L21 TiCu2Al, uniaxial strain ε = +3% along [110] by AM05 → density of states within about 0.2 eV of the Fermi level 0.435 states/eV per atom, mean Fermi velocity 4.789 10⁵ m/s, energy relative to the unstrained cell 6.155 meV/atom, uniaxial stress, positive in tension 5.342 GPa
Ni3SnN [Pm-3m], +3% biaxial strain in the (111) plane, other dimensions held by HISS → density of states within about 0.2 eV of the Fermi level 0.380 states/eV per atom, energy relative to the unstrained cell 24.13 meV/atom, mean in-plane stress, positive in tension 10.68 GPa
Ta5Mo3 [Im-3m] by DFT-PBEsol → density of states within about 0.2 eV of the Fermi level 0.969 states/eV per atom
La3SbTe2 [Immm] by HISS+SOC → density of states within about 0.2 eV of the Fermi level 0.419 states/eV per atom
BaPtCu [P-6m2], in the BaPtZn lattice by BLYP → density of states within about 0.2 eV of the Fermi level 0.370 states/eV per atom, mean Fermi velocity 6.478 10⁵ m/s
Fe3Ge [Pm-3m], +1.6% (001) biaxial strain, out-of-plane dimension fixed by DFT (LDA) → density of states within about 0.2 eV of the Fermi level 0.965 states/eV per atom, mean Fermi velocity 2.175 10⁵ m/s, spin polarisation near the Fermi level -63.51 %, largest spin moment on one atom 2.195 μB [measured: unstrained Fe3Ge (Pm-3m): ordered moment = 2.2 μB (for Fe, by magnetisation measurements)]
NiCu2 [P-3m1], uniaxial strain ε = +0.75% along [11-20] by DFT-r2SCAN → density of states within about 0.2 eV of the Fermi level 0.569 states/eV per atom, mean Fermi velocity 4.983 10⁵ m/s, energy relative to the unstrained cell 0.442 meV/atom, uniaxial stress, positive in tension 1.586 GPa
Cr3Ge [Pm-3n], -3% biaxial strain in the (111) plane by DFT-HSE06 → density of states within about 0.2 eV of the Fermi level 0.529 states/eV per atom, energy relative to the unstrained cell 34.08 meV/atom, mean in-plane stress, positive in tension -16.54 GPa
Mn2CoB2 [Cmmm] by MGGAC → density of states within about 0.2 eV of the Fermi level 0.364 states/eV per atom, spin polarisation near the Fermi level 40.95 %, largest spin moment on one atom 3.004 μB
Au5SiSb [P4/mmm] by DFT-PBEsol → density of states within about 0.2 eV of the Fermi level 0.252 states/eV per atom, shear modulus (Hill average) 28.46 GPa, Young's modulus (Hill average) 79.78 GPa, elastic constant C11 169.2 GPa, elastic constant C12 111.0 GPa, elastic constant C13 120.0 GPa
Si2Te [Cmcm], at 2 GPa by LAK → density of states within about 0.2 eV of the Fermi level 0.064 states/eV per atom
SrRh2Sn2 [I4/mmm], in the SrAg2Sn2 lattice by r2SCAN+SOC → density of states within about 0.2 eV of the Fermi level 0.710 states/eV per atom